Measurements on V6Si5 (Ibam) find a formation enthalpy of -557 kJ/mol (give or take 0.021). We ran r²SCAN on vanadium silicide (V<sub>6</sub>Si<sub>5</sub>) [Ibam] and found that its heat of formation is -0.57 eV atom⁻¹.

We ran the Boltzmann equation for a metal (on r2SCAN's electron-phonon coupling, with PBEsol's spin-orbit correction) on yttrium tin nitride (Y<sub>4</sub>SnN<sub>3</sub>) [P6<sub>3</sub>/mmc] and found that its r2SCAN electron mean free path at 300 K, including any spin-orbit correction is 12.0 nm, its intrinsic (phonon-limited) resistivity ρ at 300 K is 28.89 μΩ-cm, its 300 K resistivity of 8-nm-wide square nanowires from r2SCAN, corrected for spin-orbit interaction where applicable is 39.4 μΩ-cm, its electron transport relaxation time τ<sub>tr</sub> at 300 K (Drude model, r2SCAN, incl. any SOC correction) is 15.5 fs, its r2SCAN electrical resistivity anisotropy ratio (max/min, including any SOC correction) is 6.70 and its r2SCAN electron-phonon resistivity at 300 K in the lowest-resistivity direction, including any SOC correction is 20.70 μΩ-cm.

When vanadium hydride (V<sub>3</sub>H<sub>4</sub>) [Fd-3m] is calculated with r²SCAN, the net magnetic moment μ is 0.19 μB per atom.

We ran isotropic Eliashberg theory in PBEsol on titanium vanadium tin carbide (TiVSnC) [P6<sub>3</sub>mc] and found that its superconducting T<sub>c</sub> within the isotropic approximation to Eliashberg theory is 0.7 K.

When magnesium iron gallium oxide (MgFeGaO<sub>4</sub>) [Imma] (temperature: 300) is calculated with Boltzmann equation in the hybrid HSE06, the HSE06 mean relative line width of the phonon modes at 300 K from the Peierls-Boltzmann equation is 1.81 % and the relative weight of the Wigner coherence term in κ<sub>lat</sub> at 300 K (BTE with the HSE06 hybrid functional) is 2.80 %.

When bismuth indium selenide (Bi<sub>3</sub>InSe<sub>6</sub>) [R3m] (temperature: 900, bands: hse06) is calculated with Boltzmann transport at a constant relaxation time (r2SCAN's bands fitted to HSE06's, with spin-orbit coupling), the thermopower of the undoped material at 900 K is -122 uV/K.

When Lu2Sn2O7 [Fd-3m] is calculated with r2SCAN, at 300 K with vibrations, the r2SCAN volume at 300 K including vibrational effects is 12.57 Å³ per atom.

We ran r²SCAN on barium phosphide (BaP<sub>3</sub>) [C2/m] and found that its net magnetic moment μ is 0.00 μB per atom.

We ran r²SCAN on the (131) facet of Ba-Au-Sn compound Ba<sub>3</sub>Au<sub>2</sub>Sn<sub>3</sub> [Cmcm] and found that its surface energy is 0.56 J/m^2.

When rhodium selenide (Rh<sub>2</sub>Se<sub>3</sub>) [R-3m] is calculated with r2SCAN+rVV10, the net magnetic moment μ is 0.00 μB per atom.

When gallium chromium oxide (GaCrO<sub>3</sub>) [R-3] (temperature: 600) is calculated with r2SCAN+U, the r2SCAN+U BTE 4ph share of heat-carrying phonon scattering at T = 600 K is 8.6 % and the Λ<sub>50</sub> (r2SCAN+U phonon BTE, 600 K) is 28.2 nm.

We ran r²SCAN on ThCr2Si2-type Co<sub>2</sub>LaSi<sub>2</sub> and found that its calculated energy gap is 0.00 eV.

When Al8Fe4Sm [I4/mmm, no. 139] is calculated with r²SCAN, the atomic volume is 14.8 Å³ per atom.

We ran r²SCAN on the Sr-La-Co compound SrLa<sub>8</sub>Co<sub>4</sub> [I4/m] and found that its G-modulus is 8 GPa and its modulus of elasticity in tension is 21 GPa.

When magnesium zirconium nitride (MgZr<sub>4</sub>N<sub>5</sub>) [I4/m] (wavelength: 633, thickness: 10) is calculated with r²SCAN, the reflectance contrast between polarisations at 633 nm is 18 points.

When Ga<sub>2</sub>In<sub>2</sub>HgAs<sub>4</sub>S [R3m] is calculated with r2SCAN+rVV10, the atomic volume is 25.4 Å³ per atom.

When terbium nickel manganese oxide (Tb<sub>2</sub>NiMnO<sub>6</sub>) [P2<sub>1</sub>/c] is calculated with r2SCAN+U (remark: 4f levels left out), the calculated E<sub>g</sub>^dir is 2.34 eV.

We ran r2SCAN with the coupling to phonons on the Sc-Zr compound ScZr<sub>7</sub> [P-6m2] (spin-orbit: if heavy) and found that its Sommerfeld coefficient γ (r2SCAN, SOC-corrected where applicable) is 16.61 mJ/(mol K²).

We ran r²SCAN on the (100) facet of Mn-Co-Al compound Mn<sub>2</sub>Co<sub>3</sub>Al [Cmmm] and found that its WF is 4.49 eV.

We ran HSE06+D3 on TaI<sub>2</sub>Br<sub>2</sub> [Immm] and found that its heat of formation is -0.76 eV atom⁻¹.

We ran r2SCAN+rVV10 on cadmium zinc lead arsenide (CdZnPb<sub>2</sub>As<sub>4</sub>) [I-4] and found that its phonon mean free path at which the normalized cumulative κ<sub>L</sub> reaches 0.5 (BTE with r2SCAN, T = 300 K) is 232.8 nm and its four-phonon contribution to the total scattering rate of heat-carrying phonons at 300 K (BTE, r2SCAN) is 25.2 %.

We ran revTPSS on Mn3Al4 [Immm] and found that its maximum on-site magnetic moment is 2.40 μB, its volume magnetization μ<sub>0M</sub> is 0.00 T, its unsigned degree of spin polarisation at E<sub>F</sub> is 0.00 % and its ferromagnetic stabilization energy relative to the lowest competing magnetic order is -21 meV per magnetic atom.

We ran HSE06 on thallium thorium fluoride (TlThF<sub>5</sub>) [P2<sub>1</sub>/c] and found that its calculated E<sub>g</sub>^dir is 5.77 eV and its calculated SOC-corrected band gap is 5.50 eV.

We ran r²SCAN on the (201) facet of zirconium cobalt silicide (ZrCoSi) [Pnma] and found that its surface energy is 2.21 J/m^2.

When the (010) surface of Si2Te [P2/c] is calculated with r2SCAN+rVV10, the surface energy is 0.18 J/m^2.

When SnSrTeO<sub>6</sub> [P312] is calculated with an optimally tuned hybrid (PBE-based, with a spin-orbit correction), the excess of the minimum direct energy gap over E<sub>g</sub> as predicted by the optimally tuned hybrid is 0.12 eV.

When GaSiO<sub>3</sub> [P-31m] is calculated with a learned potential, harmonic, on a structure that the potential relaxed and DFT didn't, the frequency of the softest zone-centre optic mode with a machine-learning interatomic potential (negative when imaginary) is 195 cm-1, the highest zone-centre mode wavenumber from an ML force field neglecting LO/TO splitting is 851 cm-1, the lowest phonon frequency at cell-doubling wavevectors from a machine-learning potential (negative if imaginary) is 57 cm-1, the most negative phonon frequency (MLIP, 0 if no imaginary modes) is 0 cm-1, the highest phonon wavenumber calculated with a machine-learning force field is 975 cm-1 and the first moment of the normalised phonon DOS from a machine-learned potential is 502 cm-1.

We ran HSE06 on ScB<sub>3</sub>O<sub>6</sub> [Ibam] and found that its heat of formation is -2.76 eV atom⁻¹.

We ran r2SCAN+rVV10 on Cd2Sb2AsCl [C2/c] and found that its atomic volume is 29.0 Å³ per atom.

We ran r²SCAN on the Li-Au-In compound Li<sub>2</sub>AuIn [F-43m] and found that its reflectance contrast between polarisations at 350 nm is 0 points.

When Ga<sub>2</sub>ZnGeN<sub>4</sub> [Pmn2<sub>1</sub>] is calculated with r²SCAN, the atomic volume is 11.4 Å³ per atom.

When BaPbTeO6 [P312] is calculated with HSE06, the calculated E<sub>g</sub>^dir is 3.52 eV, the calculated SOC-corrected band gap is 3.48 eV, the D<sub>calc</sub> is 6.34 g/cm³ and the signed distance to the hull of all other phases (positive above) is -32 meV/atom.